First-principles data

[r²SCAN] GeNi₃PdSi₃ (Pm, no. 6): shortest center-to-vertex distance in the Ge coordination polyhedron = 2.400 Å, largest Ge–ligand distance in the first coordination shell = 2.698 Å
[GGA-PBEsol] S₄SnZr (P4̄m2, no. 115), with the lattice vectors of ZrSnSe₄: ⟨dNN⟩ = 2.594 Å, mean distance between the sulfur site and the 2 closest atoms = 2.594 Å
[MACE-MPA-0 (machine-learned potential)] strontium boride (Pm3̄m, no. 221): bulk modulus = 160 GPa
[PET-MAD-S 1.6 (machine-learned potential)] cubic Laves phase Al₂Ca: atomic volume = 21 A^3/atom [lab value: volume = 21.49 Å³/atom (diffraction)]
[PET-MAD-S 1.6+D3(BJ) (machine-learned potential)] tetradymite-type Sb₂SeTe₂: atomic volume = 31 A^3/atom [lab value: volume = 30.32 Å³/atom (302 K, diffraction)]
[GGA-PBEsol] FV₂ (Fmmm, no. 69), with the lattice vectors of Ta₂F: average DOS within approximately ±0.2 eV of the Fermi level = 1.159 states/eV per atom, average band velocity magnitude at EF = 2.363 10⁵ m/s
[GGA-PBE] FeNbO₈V₂ (C2/m, no. 12) (remark: not the ground state): highest spin moment of any atom = 3.341 μB
[GGA-PBE] bismuth sulfide bromide, atomically thin sheet, -0.75% in-plane biaxial strain (remark: without LO-TO splitting): highest Γ-point phonon frequency = 240 cm^-1
[r²SCAN] ZrSnGe4Si2O16 (Cm), -1.6% uniaxial strain along [001]: hole effective mass (harmonic mean over directions) = 1.476 mₑ, ΔE vs. the undeformed cell = 2.697 meV per atom, longitudinal stress in uniaxial tension (+) or compression (−) = -5.120 GPa
[PET-OMat-S (machine-learned potential)] Mg3ZnSn2O8 (R-3m), +1.6% uniaxial strain along [0001], other dimensions held: ΔE vs. the undeformed cell = 2.371 meV per atom, longitudinal stress in uniaxial tension (+) or compression (−) = 4.012 GPa
[r²SCAN] fluorite-type cobalt disilicide (Fm3̄m, no. 225): average DOS within approximately ±0.2 eV of the Fermi level = 0.321 states/eV per atom, average band velocity magnitude at EF = 7.872 10⁵ m/s, m.p. = 1910 K [lab value: melting point = 1599 K]
[GGA-PBEsol] CoFeMnNi (Pmmm, no. 47): density ρ = 9.147 g cm⁻³, ⟨dNN⟩ = 2.442 Å, length of lattice vector a = 3.453 Å, lattice constant b = 3.455 Å, c-axis length = 3.476 Å, mean distance between the manganese site and the 12 closest atoms = 2.447 Å